Simulation summary

crystal  space group  system  theory  remark  result  lab value
hexagonal diamond Si  P6<sub>3</sub>/mmc  +1% [1-100] uniaxial strain, lateral dimensions fixed  PW91  -  lowest zone-center optical phonon frequency (negative if imaginary) 104.0 cm-1  -
AlGa<sub>5</sub>P<sub>6</sub>  Pm  -  DFT (PBEsol)  -  volume 20 A^3/atom  -
rock-salt NaF  Fm-3m  -  r2SCAN+D3(BJ)-ATM  -  volume 12 A^3/atom  volume = 12.44 Å³/atom (303 K, diffraction)
HfO<sub>4</sub>Sn  P4/nbm  -  DFT (r2SCAN)  doubtful  hole effective mass (harmonic mean over directions) 1.813 m_0  -
GaLiS<sub>2</sub>  P3m1  -  DFT-LDA  -  hole effective mass (harmonic mean over directions) 0.820 m_0; Voigt–Reuss–Hill shear modulus 19.17 GPa; polycrystalline Young's modulus (Hill) 50.80 GPa; stiffness matrix element C11 88.79 GPa; stiffness matrix element C12 43.04 GPa  -
As<sub>2</sub>Nb<sub>3</sub>Sb<sub>2</sub>Ta  Pmm2  -  DFT (PBE)  -  volume 20 A^3/atom  -
Al<sub>2</sub>HfMgO<sub>6</sub>  P4/mmm  -  DFT (PBEsol)  -  lowest zone-center optical phonon frequency (negative if imaginary) -219.9 cm-1  -
AlGa<sub>2</sub>Sb<sub>3</sub>  Pm  +2% [001] uniaxial strain, lateral dimensions fixed  HSE06@PBE  -  calculated minimum direct band gap 0.763 eV  -
Au<sub>3</sub>PdSn  P3m1  (0001) biaxial strain, ε = -0.75%  DFT (r2SCAN)  -  out-of-plane strain normal to (0001) 0.994 %  -
O<sub>4</sub>TiV  Cmmm  under uniaxial strain of -2% in the [001] direction  SevenNet-l3i5 (machine-learned potential)  -  strain energy E<sub>s</sub> 3.062 meV/atom; tension-positive uniaxial stress -4.581 GPa  -
MoSeTe  P3m1  under +4.5% shear between [11-20] and [0001]  HSE06@PBE  -  calculated minimum direct band gap 1.328 eV  -
F<sub>6</sub>Li<sub>2</sub>Sn  P-31m  -  SevenNet-0 (machine-learned potential)  -  volume 11 A^3/atom  -